Simulation summary

At the DFT (PBEsol) level, rock-salt CaSe (space group Fm-3m, cubic) (uniaxial strain ∥ [001]: +3%) shows a density of 3.841 g/cm³, a mean distance to the nearest neighbour of 2.920 Å, a shortest distance from Se to its first shell of neighbours of 2.920 Å, a longest distance from Se to its first shell of neighbours of 3.019 Å and a mean transverse strain of -0.395 %. As measured, unstrained CaSe (cubic, Fm-3m) has a density of 3.8 g/cm³ (298 K).
According to DFT (PBEsol), hexagonal Li3Sb (space group P6_3/mmc, hexagonal) has a density of 3.071 g/cm³, a mean distance to the nearest neighbour of 2.681 Å, a lattice constant a of 4.643 Å, a lattice constant c of 8.258 Å and a mean distance from the Li site to its first shell of neighbours of 2.942 Å. Measurements on it find a density of 2.96 g/cm³ (hexagonal, calculated from crystal structure) and a = 4.701, c = 8.309 Å (α, D0_18).
According to DFT (PBEsol), half-Heusler HfPtGe ((110) in-plane biaxial strain of +1%) has a density of 12.83 g/cm³, a mean distance to the nearest neighbour of 2.646 Å, a shortest distance from Hf to its first shell of neighbours of 2.650 Å, a longest distance from Hf to its first shell of neighbours of 2.664 Å and a strain normal to the (110) plane of -0.875 %.
According to r2SCAN meta-GGA, NaHgF2 (space group R-3m, rhombohedral) has a density of 6.883 g/cm³, a mean distance to the nearest neighbour of 2.246 Å, a lattice constant a of 3.223 Å, a lattice constant c of 21.04 Å and a mean distance from the Hg site to its 2 nearest neighbours of 2.255 Å.
According to DFT (PBEsol), AlIn2P2As (space group I-4m2) has a density of 4.457 g/cm³, a mean distance to the nearest neighbour of 2.484 Å, a lattice constant a of 4.105 Å, a lattice constant c of 17.40 Å and a mean distance from the In site to its 4 nearest neighbours of 2.571 Å.
At the DFT (PBEsol) level, TiPtSi (space group F-43m) shows a density of 9.052 g/cm³, a mean distance to the nearest neighbour of 2.528 Å, a lattice constant a of 5.837 Å and a mean distance from the Ti site to its 4 nearest neighbours of 2.528 Å.
At the r2SCAN meta-GGA level, YB6 (space group Pm-3m, cubic) shows a density of 3.734 g/cm³, a mean distance to the nearest neighbour of 1.824 Å, a lattice constant a of 4.089 Å and a mean distance from the Y site to its 24 nearest neighbours of 3.004 Å. As measured, it has a density of 3.72 g/cm³ (cubic, theoretical density) and a = 4.113 Å (cubic, CsCl type).
At the DFT (PBEsol) level, rock-salt LaSe (space group Fm-3m) shows a density of 6.634 g/cm³, a mean distance to the nearest neighbour of 3.010 Å, a lattice constant a of 6.020 Å and a mean distance from the Se site to its 6 nearest neighbours of 3.010 Å. In experiments on it, a = 6.06 Å (rock-salt).
According to DFT (PBEsol), AgAl3 (space group I4/mmm) has a density of 4.769 g/cm³, a mean distance to the nearest neighbour of 2.851 Å, a lattice constant a of 4.031 Å, a lattice constant c of 8.090 Å and a mean distance from the Ag site to its 12 nearest neighbours of 2.854 Å.
At the DFT (PBEsol) level, TiNb2B6 (space group R-3m, rhombohedral) shows a density of 6.216 g/cm³, a mean distance to the nearest neighbour of 1.972 Å, a lattice constant a of 5.327 Å, a lattice constant c of 9.734 Å, a mean distance from Ti to its 12 nearest neighbours of 2.402 Å and a mean distance from Nb to its 12 nearest neighbours of 2.407 Å.
According to DFT (PBEsol), LaAu (space group Cmcm, orthorhombic) has a density of 10.48 g/cm³, a mean distance to the nearest neighbour of 3.107 Å, a lattice constant a of 3.925 Å, a lattice constant b of 11.39 Å, a lattice constant c of 4.762 Å and a mean distance from the Au site to its 2 nearest neighbours of 3.074 Å. Measurements on it find a = 3.95, b = 11.2, c = 4.78 Å (on the paper's own axes).
At the DFT (PBEsol) level, cubic ZnS shows a density of 4.200 g/cm³, a mean distance to the nearest neighbour of 2.321 Å, a lattice constant a of 5.361 Å and a mean distance from the S site to its 4 nearest neighbours of 2.321 Å. Experiment gives it a density of 4.1 g/cm³ (zinc blende, average for mineral) and a = 5.423 Å (zincblende, 298 K).
According to DFT (PBEsol), SrCdGe (space group P-6m2) has a density of 5.599 g/cm³, a mean distance to the nearest neighbour of 2.895 Å, a lattice constant a of 4.515 Å, a lattice constant c of 4.580 Å and a mean distance from the Cd site to its 3 nearest neighbours of 2.607 Å.
At the DFT (PBEsol) level, AuCu3-type YPt3 ((001) in-plane biaxial strain of -1%) shows a density of 16.87 g/cm³, a mean distance to the nearest neighbour of 2.843 Å, a shortest distance from Pt to its first shell of neighbours of 2.843 Å, a longest distance from Pt to its first shell of neighbours of 2.873 Å and a strain normal to the (001) plane of 1.049 %.
According to DFT (PBEsol), AuPd2CuSn2 (space group P-3m1, trigonal) has a density of 11.72 g/cm³, a mean distance to the nearest neighbour of 2.698 Å, a lattice constant a of 4.591 Å, a lattice constant c of 5.514 Å and a mean distance from the Cu site to its 6 nearest neighbours of 2.862 Å.
At the DFT (PBEsol) level, ScTi3N4 (space group Pm-3m, cubic) shows a density of 5.229 g/cm³, a mean distance to the nearest neighbour of 2.133 Å, a lattice constant a of 4.267 Å, a mean distance from Ti to its 6 nearest neighbours of 2.133 Å and a mean distance from Sc to its 6 nearest neighbours of 2.133 Å.
According to DFT (PBEsol), Ca3GeP (space group Pm-3m, cubic) has a density of 2.469 g/cm³, a mean distance to the nearest neighbour of 2.880 Å, a lattice constant a of 5.319 Å and a mean distance from the P site to its 6 nearest neighbours of 2.660 Å.
At the DFT (PBEsol) level, Ti2NbC2N (space group I4mm) shows a density of 6.196 g/cm³, a mean distance to the nearest neighbour of 2.115 Å, a lattice constant a of 3.062 Å, a lattice constant c of 12.96 Å and a mean distance from the Nb site to its 6 nearest neighbours of 2.174 Å.
At the DFT (PBEsol) level, La2Se3 (space group P-3m1, trigonal) shows a density of 5.922 g/cm³, a mean distance to the nearest neighbour of 2.971 Å, a lattice constant a of 4.821 Å, a lattice constant c of 7.172 Å and a mean distance from the Se site to its first shell of neighbours of 3.064 Å. Experimentally, La2Se3 (I-43d) has a density of 6.32 g/cm³.
At the DFT (PBEsol) level, YAuGe (space group P63mc) shows a density of 9.781 g/cm³, a mean distance to the nearest neighbour of 2.727 Å, a lattice constant a of 4.413 Å, a lattice constant c of 7.218 Å and a mean distance from the Y site to its 14 nearest neighbours of 3.199 Å. Measurements on it find a = 4.41, c = 7.309 Å (diffraction).
At the DFT (PBEsol) level, Li2BrCl (space group P4/mmm, tetragonal) shows a density of 2.967 g/cm³, a mean distance to the nearest neighbour of 2.621 Å, a mean distance from Cl to its 6 nearest neighbours of 2.625 Å and a mean distance from Br to its 6 nearest neighbours of 2.625 Å.
According to DFT (PBEsol), anatase-type SnO2 has a density of 6.065 g/cm³, a mean distance to the nearest neighbour of 2.064 Å, a lattice constant a of 4.014 Å, a lattice constant c of 10.25 Å and a shortest distance from Sn to another atom of 2.064 Å. Experiment gives SnO2 (P42/mnm) a density of 6.95 g/cm³ (298 K).
At the DFT (PBEsol) level, CrW3 (space group Fm-3m, cubic) shows a density of 17.07 g/cm³, a mean distance to the nearest neighbour of 2.672 Å, a lattice constant a of 6.170 Å, a mean distance from Cr to its 8 nearest neighbours of 2.672 Å and a mean distance from W to its 8 nearest neighbours of 2.672 Å.
According to DFT (PBEsol), LaMg2 (space group Fd-3m, cubic) has a density of 3.812 g/cm³, a mean distance to the nearest neighbour of 3.245 Å, a lattice constant a of 8.678 Å and a mean distance from the Mg site to its 6 nearest neighbours of 3.068 Å. As measured, it has a density of 3.677 g/cm³ and a = 8.73 Å (C15).
At the DFT (PBEsol) level, Ga2SbN (space group P-4m2) shows a density of 6.068 g/cm³, a mean distance to the nearest neighbour of 2.186 Å, a mean distance from Sb to its 4 nearest neighbours of 2.753 Å and a mean distance from N to its 4 nearest neighbours of 1.997 Å.
According to DFT (PBEsol), rock-salt ZrC (space group Fm-3m, cubic) ((001) in-plane biaxial strain of +3%) has a density of 6.428 g/cm³, a mean distance to the nearest neighbour of 2.306 Å, a shortest distance from C to its first shell of neighbours of 2.306 Å, a longest distance from C to its first shell of neighbours of 2.405 Å and a strain normal to the (001) plane of -1.206 %. When unstrained ZrC (cubic, NaCl-type, Fm-3m) is measured, the density is 6.51 g/cm³ (X-ray density).
At the DFT (PBEsol) level, LaIn3 (space group Pm-3m, cubic) shows a density of 7.715 g/cm³, a mean distance to the nearest neighbour of 3.326 Å, a lattice constant a of 4.703 Å and a mean distance from the La site to its 12 nearest neighbours of 3.326 Å. In the lab, LaIn3 (Pm-3m) shows a = 4.739 Å.
According to DFT (PBEsol), InAlP2 (space group P3m1, trigonal) has a density of 3.709 g/cm³, a mean distance to the nearest neighbour of 2.412 Å, a lattice constant a of 3.999 Å, a lattice constant c of 6.585 Å and a mean distance from the P site to its 4 nearest neighbours of 2.458 Å.
At the DFT (PBEsol) level, Mg8Pb3Ge (space group Pm-3m, cubic) shows a density of 4.884 g/cm³, a mean distance to the nearest neighbour of 2.857 Å, a lattice constant a of 6.710 Å, a mean distance from Pb to its 8 nearest neighbours of 2.931 Å and a mean distance from Ge to its 8 nearest neighbours of 2.832 Å.
According to DFT (PBEsol), Cs3BrCl2 (space group P-3m1, trigonal) has a density of 4.303 g/cm³, a mean distance to the nearest neighbour of 3.540 Å, a lattice constant a of 5.841 Å, a lattice constant c of 7.179 Å, a mean distance from Cl to its 8 nearest neighbours of 3.573 Å and a mean distance from Br to its 8 nearest neighbours of 3.598 Å.
At the DFT (PBEsol) level, LaZn (space group Pm-3m) (-1.5% biaxial strain in the (110) plane) shows a density of 6.895 g/cm³, a mean distance to the nearest neighbour of 3.147 Å, a shortest distance from Zn to its first shell of neighbours of 3.147 Å, a longest distance from Zn to its first shell of neighbours of 3.200 Å and a strain normal to the (110) plane of 0.970 %.
According to DFT (PBEsol), Mg2SiO4 (space group Fd-3m, cubic) ((001) in-plane biaxial strain of +0.8%) has a density of 3.510 g/cm³, a mean distance to the nearest neighbour of 1.785 Å, a shortest distance from O to its first shell of neighbours of 1.677 Å, a longest distance from O to its first shell of neighbours of 1.677 Å and a strain normal to the (001) plane of -0.547 %. Measurements on unstrained Mg2SiO4 (γ, Fd-3m) find a density of 3.549 g/cm³ (298 K).